Calculated properties

compound, symmetry, system, method, remark, result, experimental value
Sc2MgSe4, "R3m, rhombohedral", -, DFT (LDA), -, formation energy -1.42 eV atom⁻¹, -
NbZrCN, R3m, -, r2SCAN+SOC, -, electronic DOS in a window of about ±0.2 eV centered on the Fermi energy 0.326 states/eV per atom; average band velocity magnitude at E_F 6.699 10⁵ m/s, -
Mn2InSn, "P4/mmm, tetragonal", -, PBEsol+SOC, not the ground state, net magnetic moment μ 1.47 μB/atom, -
TiNb2B6, "R-3m, rhombohedral", -, PET-OMAD-S (machine-learned potential), -, lowest q = 0 optical phonon frequency ν_opt (minus sign if imaginary) 222.5 cm^-1, -
AlGaTe3, "Cmc2_1, orthorhombic", -, HSE06+D3(BJ), -, lowest q = 0 optical phonon frequency ν_opt (minus sign if imaginary) 40.69 cm^-1, -
ZnInGaSe2STe, P1, -, PET-OMAD-S+D3(BJ) (machine-learned potential), -, average volume per atom 24.8 A^3/atom, -
h-BN, "P6_3/mmc, hexagonal", -, MN15, -, calculated min. direct gap 7.557 eV, "BN (hexagonal (layered), P63/mmc): smallest direct gap 6.42 eV (film, 300 K, photocurrent excitation spectroscopy)"
tellurobismuthite (Bi2Te3), -, [11-20] axis strained uniaxially by +1.5%, rev-vdW-DF2, -, lowest q = 0 optical phonon frequency ν_opt (minus sign if imaginary) 40.69 cm^-1, -
GeO2, "Ima2, orthorhombic", "under uniaxial strain of +2% in the [100] direction, other dimensions fixed", DFT-r2SCAN, -, calculated electronic band gap 4.32 eV, "unstrained GeO2 (rutile, P42/mnm): optical gap 5.35 eV (direct-allowed transition)"
Co4Ni, Immm, +1.2% biaxial strain in the (100) plane, DFT-HSE06, -, net magnetic moment μ 1.76 μB/atom, -
Zn2Sn2SSe2Te, "Pmm2, orthorhombic", -, PET-MAD-S 1.6 (machine-learned potential), without LO-TO splitting, ω_max(Γ) 205 cm^-1, -
As2SSe2, "R-3m, rhombohedral", -, SevenNet-l3i5+D3(BJ) (machine-learned potential), -, elastic tensor component C44 35.68 GPa; Voigt-Reuss-Hill Poisson ratio ν_VRH 0.293, -
BaSbAs, "Amm2, orthorhombic", -, HSEsol, -, average volume per atom 31.4 A^3/atom, -
Li6S2Se, I4/mmm, -0.75% biaxial strain in the (001) plane, DFT-r2SCAN, without LO-TO splitting, ω_max(Γ) 487 cm^-1, -
BaCuGaSn2, I4mm, -, PET-OMat-S (machine-learned potential), -, G_H 25.42 GPa; isotropic Young's modulus in the Voigt–Reuss–Hill (VRH) scheme 64.89 GPa; elastic tensor component C11 67.38 GPa; elastic tensor component C12 34.81 GPa; elastic tensor component C13 38.65 GPa; elastic tensor component C33 77.98 GPa, -
SiGe4C, P3m1, at 4.5 GPa, DFT (LDA), -, electronic DOS in a window of about ±0.2 eV centered on the Fermi energy 0.088 states/eV per atom, -
RuB2, "Pmmn, orthorhombic", (100) plane strained biaxially by -1%, DFT-r2SCAN, -, electronic DOS in a window of about ±0.2 eV centered on the Fermi energy 0.202 states/eV per atom; E_strain 3.780 meV atom⁻¹; half-trace of the in-plane stress tensor (compression negative) -6.756 GPa, -
RbNaPtH2, "R3m, rhombohedral", -, HISS, -, calculated electronic band gap 2.80 eV, -
CrCo2, "P6_3/mmc, hexagonal", -, DFT-HSE06, without LO-TO splitting, ω_max(Γ) 336 cm^-1, -
Cd2Ag3, "Immm, orthorhombic", [001] axis strained uniaxially by -4.5%, DFT-r2SCAN, without LO-TO splitting, ω_max(Γ) 148 cm^-1, -
ZnScS2, "R-3m, rhombohedral", -, SCAN, -, electronic DOS in a window of about ±0.2 eV centered on the Fermi energy 0.564 states/eV per atom; average band velocity magnitude at E_F 2.934 10⁵ m/s, -
Co3PtGeSi3, "R3, rhombohedral", -, optB86b-vdW, -, electronic DOS in a window of about ±0.2 eV centered on the Fermi energy 0.454 states/eV per atom, -
Ca2HfZrGe2O10, P-1, -, SevenNet-0 (machine-learned potential), -, formation energy -2.80 eV atom⁻¹, -
Y3Fe2Cd, "P4/mmm, tetragonal", same cell size and shape as Y3Fe2Zn, TASK, -, calculated electronic band gap 0.00 eV, -